According to LDA, Pb2SSeTe2Zn2 [Pm] has an atomic volume of 27.3 Å3/atom. According to r2SCAN, C2Ta2Ti [Immm] has an atomic volume of 12.7 Å3/atom. At the PBEsol level, AlCu2InSe4 [I-4] (biaxially strained by +0.75% in the (001) plane) (remark: without LO-TO splitting) shows a highest Γ-point phonon frequency of 336 1/cm. At the rMS-RPBEl level, AlGa2InS6 [Cm] shows a heat of formation of -0.62 eV/atom. According to r2SCAN, TaWAl [Fmm2] has a mass density of 13.21 g cm⁻³, a mean nearest-neighbour (NN) spacing of 2.733 angstrom, a unit cell dimension a of 4.760 angstrom, a cell parameter along the b axis of 14.28 angstrom, a unit-cell parameter c of 8.695 angstrom and an average nearest-neighbor distance at the 14-coordinate Ta site of 2.965 angstrom. At the r2SCAN level, CdSnS2 [C2/m] (-2.4% biaxial strain in the (001) plane) (remark: without LO-TO splitting) shows a highest Γ-point phonon frequency of 256 1/cm. At the PET-OMAD-S (machine-learned potential) level, NaCl-type OSr shows a longitudinal wave speed cL in a polycrystal of 5.641 km/s, a polycrystalline shear wave velocity of 3.304 km/s and an elastic Debye temperature θD of 425.7 K. Experimentally, OSr (Fm-3m) has a longitudinal speed of sound of 5.77 km/s (rock salt, polycrystal), a transverse speed of sound of 3.43 km/s (300 K, Hill average of single-crystal elastic constants) and a Debye temperature of 438.5 K (rock salt, 296 K, from elastic constants, Hill average of single-crystal elastic constants, ultrasonic pulse). According to rigid-ion Morse (force field), AlCuO6Sn2 [R3] has a bulk elastic modulus of 164 GPa. At the PBEsol level, Ga2In2P3Sb [R3m] (remark: without LO-TO splitting) shows a highest Γ-point phonon frequency of 353 1/cm. At the rVV10 level, GeMoS6Zr [P3m1] shows a C33 of 47.23 GPa, a C44 of 13.05 GPa and a Poisson's ratio from the Hill-averaged bulk and shear moduli of 0.241. According to G0W0+BSE, MgO (+2% [001] uniaxial strain, lateral dimensions fixed) has a refractive index at 589 nm including excitonic effects of 1.757. Experiment gives unstrained MgO (Fm-3m) a refractive index of 1.74 (mean index). At the PBEsol level, TaNbWSi6 [P2] shows a lowest ω_opt(Γ) (< 0 if imaginary) of 131.0 1/cm, an electron-phonon mass enhancement parameter λ of 0.295 and an electron MFP at 300 K of 7.927 nm. At the r2SCAN level, Pt6Ag2B [Fm-3m] shows an electron-phonon mass enhancement parameter λ of 0.514 and an electron MFP at 300 K of 7.084 nm. At the r2SCAN level, AlB2Sb3 [P3m1] shows a lowest ω_opt(Γ) (< 0 if imaginary) of 56.25 1/cm. According to vdW-DF-cx, Y3AlN [Pm-3m] has a density of states within about 0.4 eV of the Fermi energy of 0.383 states/eV per atom and a frequency of the highest optical mode at Γ in the computed cell of 433.4 1/cm. At the r2SCAN+D3(BJ) level, TiPtS2Se2 [P-3m1] shows a lowest ω_opt(Γ) (< 0 if imaginary) of 31.88 1/cm. According to HSEsol, BaGeZn [P63/mmc] (+2.4% equibiaxial strain in (0001), other strain components zero) (remark: without LO-TO splitting) has a highest Γ-point phonon frequency of 178 1/cm. At the PET-OMat-S (machine-learned potential) level, Al3AsBi3In [Amm2] shows a polycrystalline shear modulus in the Voigt-Reuss-Hill approximation of 21.73 GPa, a Young's modulus E in the Hill approximation of 55.44 GPa, a Poisson's ratio from the Hill-averaged bulk and shear moduli of 0.276, a longitudinal wave speed cL in a polycrystal of 3.496 km/s, a polycrystalline shear wave velocity of 1.945 km/s and an elastic Debye temperature θD of 202.2 K. At the PET-OMat-S (machine-learned potential) level, ordered AlAs0.5Sb0.5 [R3m] shows a C44 of 28.77 GPa, a Poisson's ratio from the Hill-averaged bulk and shear moduli of 0.262, a HV (empirical estimate) of 4.803 GPa, a longitudinal wave speed cL in a polycrystal of 5.041 km/s, a polycrystalline shear wave velocity of 2.863 km/s and an elastic Debye temperature θD of 316.6 K. According to HSEsol, MgN2Sn [P3m1] has a calculated bandgap energy of 0.66 eV. Experiment gives MgN2Sn (alloy, Fm-3m) a band gap of 2.3 eV. According to HSE06, Al2GaN4Sc [Cm] has an atomic volume of 9.3 Å3/atom. According to SOGGA, Zr2TiN3 [Immm] has an atomic volume of 11.0 Å3/atom. According to optB86b-vdW, B5P2AsSb2 [C2] has a calculated bandgap energy of 1.08 eV. According to PET-MAD-S 1.6 (machine-learned potential), F4La3Te4Y [P2/m] has an elastic Debye temperature θD of 181.0 K. At the MN15-L level, HIOZr [R-3m] shows a calculated minimum direct energy gap of 2.605 eV. At the r2SCAN level, CaFe2HfO6 [R3] (remark: not the ground state) shows a heat of formation of -2.56 eV/atom. According to r2SCAN, Cr3Hf2Mn [R-3m] has a lowest ω_opt(Γ) (< 0 if imaginary) of 162.2 1/cm. At the SevenNet-0 (machine-learned potential) level, CuLiPd6Pt4 [I4/mmm] shows a bulk elastic modulus of 177 GPa. At the PBEsol level, InMg7 [Fm-3m] (remark: without LO-TO splitting) shows a highest Γ-point phonon frequency of 255 1/cm. According to HSE06, Cu4NiTa [F-43m] (remark: without LO-TO splitting) has a highest Γ-point phonon frequency of 398 1/cm. At the WC level, AcAgKScSe4 [P2/m] (remark: doubtful: it includes the strain energy of another functional's geometry) shows an energy relative to the composition-weighted average of K2AcScSe4 and Ag2AcScSe4 in their P2/m forms of 3.083 meV atom⁻¹. According to r2SCAN, HfN4NbTi2 [P3m1] has a heat of formation of -1.68 eV/atom.